{"formula": "orthorhombic FeCsO₂", "sg": "P2₁2₁2₁, orthorhombic", "case": "transition: Néel", "xc": "r2SCAN fit to orders, Monte Carlo", "Néel temperature by the fit to orders [K]": 1189}
{"formula": "perovskite RbMnF3", "sg": "Pm-3m", "expt.": "Néel temperature = 83 K (perovskite)", "xc": "r2SCAN+U fit to orders, Monte Carlo", "Néel temperature by the fit to orders [K]": 76}
{"formula": "rutile-type FeF₂", "expt.": "Néel temperature = 78 K (rutile)", "xc": "r2SCAN+U fit to orders, Monte Carlo", "Néel temperature by the fit to orders [K]": 58}
{"formula": "monoclinic Ni₃Na₂O₆", "sg": "C2/m, monoclinic", "case": "transition: Néel", "xc": "r2SCAN+U fit to orders, Monte Carlo", "Néel temperature by the fit to orders [K]": 14}
{"formula": "perovskite CoTlF₃", "expt.": "Néel temperature = 94 K", "xc": "r2SCAN+U fit to orders, Monte Carlo", "Néel temperature by the fit to orders [K]": 110}
{"formula": "perovskite KNiF3", "sg": "Pm-3m", "expt.": "Néel temperature = 250 K (cubic perovskite)", "xc": "r2SCAN+U fit to orders, Monte Carlo", "Néel temperature by the fit to orders [K]": 193}
{"formula": "monoclinic CoFeO₅P", "sg": "C2/c, monoclinic", "case": "transition: Néel", "xc": "r2SCAN+U fit to orders, Monte Carlo", "Néel temperature by the fit to orders [K]": 239}
{"formula": "orthorhombic PdMnF₄", "sg": "Pmn2₁, orthorhombic", "xc": "r2SCAN+U fit to orders, Monte Carlo", "Néel temperature by the fit to orders [K]": 206}
{"formula": "cubic Ni₂BaF₆", "sg": "Fm3̄m, cubic", "case": "transition: Néel", "xc": "r2SCAN fit to orders, Monte Carlo", "Néel temperature by the fit to orders [K]": 315}
{"formula": "cubic MnNi₃O₄", "sg": "Pm3̄m, cubic", "xc": "r2SCAN+U fit to orders, Monte Carlo", "Néel temperature by the fit to orders [K]": 273}
{"formula": "brownmillerite Co₂Sr₂O₅", "sg": "Pnma, orthorhombic", "case": "transition: Néel", "expt.": "SrCoO2.5 (Ima2): Néel temperature = 537 K (by differential scanning calorimetry, on a polycrystal)", "xc": "r2SCAN+U fit to orders, Monte Carlo", "Néel temperature by the fit to orders [K]": 487}
{"formula": "FeClF2", "sg": "P42/mnm", "case": "transition: Néel", "xc": "r2SCAN+U fit to orders, Monte Carlo", "Néel temperature by the fit to orders [K]": 192}